DFT results

## cubic aluminum nitride (110) surface (F-43m), slab thickness = 6.2 Å
HSE06@PBE results
theoretical direct band gap: 4.000 eV
measured: AlN (F-43m): smallest direct gap 5.93 eV (film, spectroscopic ellipsometry)

## Ga2NP (11-20) surface (P3m1), slab thickness = 5.3 Å
DFT (PBE) results
theoretical direct band gap: 1.321 eV

## alpha-germanium selenide (Pnma), 2D sheet, thickness of 4 layers
rev-vdW-DF2 results
theoretical direct band gap: 0.879 eV
measured: GeSe (Pnma): smallest direct gap 1.52 eV (nanostructure, 4 layers, diffuse reflectance)

## Sn3GeSe4 (Cm), sheet, 2 layers
HSE06 hybrid DFT results
theoretical direct band gap: 0.823 eV

## wurtzite tin carbide (11-20) surface, H-capped slab of thickness 7.1 Å
HSE06@PBE results
theoretical direct band gap: 3.475 eV

## ordered Ge0.5Si0.5O2 (P-421m)
HSEsol results
theoretical direct band gap: 4.960 eV

## rutile hafnium oxide (001) surface, slab thickness = 6.4 Å
revTPSS results
theoretical direct band gap: 4.463 eV
measured: bulk HfO2 (monoclinic, P21/c): smallest direct gap 5.61 eV (powder, 300 K, diffuse reflectance)

## ordered InTe0.5Se0.25S0.25 (Cm), 2D sheet, thickness of 2 layers
HSE06@PBE results
theoretical direct band gap: 1.277 eV

## cubic zinc telluride
RPBE+D3(BJ) results
theoretical direct band gap: 1.229 eV
measured: band gap 2.39 eV (2 K)

## Si4C3Ge (010) surface (Cm), slab thickness = 8.1 Å
DFT (PBE) results
theoretical direct band gap: 0.835 eV

## ordered In0.5Ga0.5Sb (100) surface (Pmn21), slab thickness = 8.9 Å
PBE+D3 results
theoretical direct band gap: 1.213 eV
measured: bulk In0.5Ga0.5Sb (alloy, F-43m): band gap 0.34 eV

## In3NPAs (P3m1), (11-20) surface, 6.0 Å film
DFT (PBE) results
theoretical direct band gap: 0.703 eV